Calculated properties

Mg2PbS3 [No. 156]
functional: r2SCAN+rVV10
enthalpy of formation: -1.2 eV atom⁻¹

Sn2MgBr6 [No. 12]
functional: GLLB-SC
calculated energy band gap: 4.1 eV

Ba2LaRuO6 [R-3]
functional: r²SCAN
calculated energy band gap: 1.0 eV

AlGaAgNaO4 [No. 82], I-4 order with 100% unlike pairs
functional: r²SCAN
mean atomic volume: 13 Å3/atom

orthorhombic PbCsBr3 [No. 62], -2.4% uniaxial strain along [010], other dimensions held
functional: SOGGA11-X
strong-absorption onset (α = 10 μm⁻¹): 6.134 eV
reflectance at 589 nm: 9.343 %
n(589 nm): 1.880
extinction coefficient κ (λ = 589 nm): 0.000
n(193 nm): 2.901
extinction coefficient κ (λ = 193 nm): 0.554

Hf2PdAs4 [P-4m2]
functional: HSE06
calculated energy band gap: 0.0 eV

Ga2Pt2ScAg [No. 164]
functional: r²SCAN
density of states N(E) averaged over approximately EF ± 0.2 eV: 0.349 states/eV per atom

C4H11NO2Te [Pmn21]
functional: TASK
calculated energy band gap: 3.7 eV

HgCu2GeTe4 [No. 39]
functional: LDA
remark: doubtful: it includes the strain energy of another functional's geometry
energy per atom referenced to the I-42m atomic arrangement: 48.95 meV atom⁻¹

Mn2B3 [No. 63], spins alternating (001) planes
functional: HSE12s
calculated energy band gap: 0.0 eV

Zn4Ag4Pd [No. 139]
functional: optB86b-vdW
density of states N(E) averaged over approximately EF ± 0.2 eV: 0.316 states/eV per atom

Ta2Sn3Zr3N2 [No. 69]
functional: r²SCAN
enthalpy of formation: -0.2 eV atom⁻¹

Fe4SiGe3 [Cm], spins alternating (010) planes
functional: GGA-PBEsol
magnetization M: 0.0 Bohr magnetons per atom

SrCd2H6 [C2/m]
functional: HSE06
mean atomic volume: 18 Å3/atom

InAlPBi [No. 156]
functional: PET-OMat-S (machine-learned potential)
remark: without LO-TO splitting
highest-frequency Γ mode without LO–TO splitting: 334 cm^-1

α-quartz SiO2 [No. 154]
functional: MACE-MPA-0+D3(BJ) (machine-learned potential)
enthalpy of formation: -3.0 eV atom⁻¹
measured: formation enthalpy -910.6 kJ/mol (298.15 K, CODATA key value)

HfTiNbGa [P4mm]
functional: r²SCAN
c13: 98.50 GPa
c33: 174.8 GPa
c44: 71.21 GPa
VRH Poisson's ratio: 0.339

CuPd3O [No. 221]
functional: BEEF-vdW
frequency of the lowest Γ-point optical mode (negative values denote imaginary frequencies): 88.64 cm^-1

CSe2 [No. 60]
functional: rev-vdW-DF2
remark: doubtful
electron effective mass: 1.04 m_e

Ag4Al [R-3m], on the lattice of Ag4Sn
functional: MACE-MPA-0 (machine-learned potential)
incompressibility: 37 GPa

InAlGa4N6 [No. 146]
functional: r²SCAN
ρ_calc: 5.882 g/cm³
mean nearest-neighbour (NN) spacing: 1.939 Å
a-axis lattice constant: 5.603 Å
unit-cell edge length c: 15.72 Å
average distance from the In site to its 4 nearest neighbors: 2.128 Å

ordered Ge0.8Sn0.2S0.2Te0.4Se0.4 [No. 12]
functional: N12
remark: doubtful: the gap is so narrow that the bands may be inverted
direction-averaged hole mass mh (harmonic mean): 0.089 m_e

C6H8O4 [No. 1], +3.6% biaxial strain in the (010) plane, other dimensions held
functional: r2SCAN+D3(BJ)
remark: doubtful
direction-averaged hole mass mh (harmonic mean): 5.268 m_e

Al3Cu6Eu2Ba [No. 12], +3.6% biaxial strain in the (010) plane, other dimensions held
functional: HSE06
density of states N(E) averaged over approximately EF ± 0.4 eV: 0.419 states/eV per atom
spin polarization near the Fermi level: -2.17 %
largest on-site spin moment: 6.983 Bohr magnetons

Pt4TaSe8Te2 [No. 156]
functional: rVV10
ρ_calc: 8.765 g/cm³
mean nearest-neighbour (NN) spacing: 2.614 Å
a-axis lattice constant: 3.822 Å
unit-cell edge length c: 27.67 Å
average distance from the Ta site to its 6 nearest neighbors: 2.767 Å

Ti2Ca3O7 [No. 36]
functional: GGA-PBEsol
mean atomic volume: 12 Å3/atom

ordered Ga0.5Al0.375In0.125As0.75Sb0.25 [No. 8], +1.2% uniaxial strain along [100]
functional: GGA-PBEsol
remark: doubtful: the gap is so narrow that the bands may be inverted
electron effective mass: 0.04 m_e

AlGa4Fe [No. 140], +1% uniaxial strain along [110]
functional: PBEsol+DMFT
maximum long-time d-shell magnetic moment in the paramagnetic phase: 0.490 Bohr magnetons
highest instantaneous on-site magnetic moment of the d electrons: 1.726 Bohr magnetons
quasiparticle mass enhancement: 1.406

BiSr2SbO6 [No. 148], at 8 GPa
functional: HSE06
a-axis lattice constant: 5.910 Å
unit-cell edge length c: 13.89 Å
ρ_calc: 7.134 g/cm³
mean nearest-neighbour (NN) spacing: 2.098 Å
smallest first-neighbour distance of antimony: 1.971 Å
first-shell Sb bond distance (max.): 1.971 Å

Ga2Ag2ScSr [No. 164]
functional: optB88-vdW
mean atomic volume: 22 Å3/atom

P4Se2S3 [No. 15], on the lattice of As4Se2S3
functional: r2SCAN+D3(BJ)
strong-absorption onset (α = 10 μm⁻¹): 1.599 eV
reflectance at 589 nm: 27.56 %
n(589 nm): 3.038
n(193 nm): 2.039
extinction coefficient κ (λ = 193 nm): 1.412

Mn3Fe9NiPt2 [Cm]
functional: GGA-PBEsol
remark: doubtful
average distance from the Pt site to its 12 nearest neighbors: 2.581 Å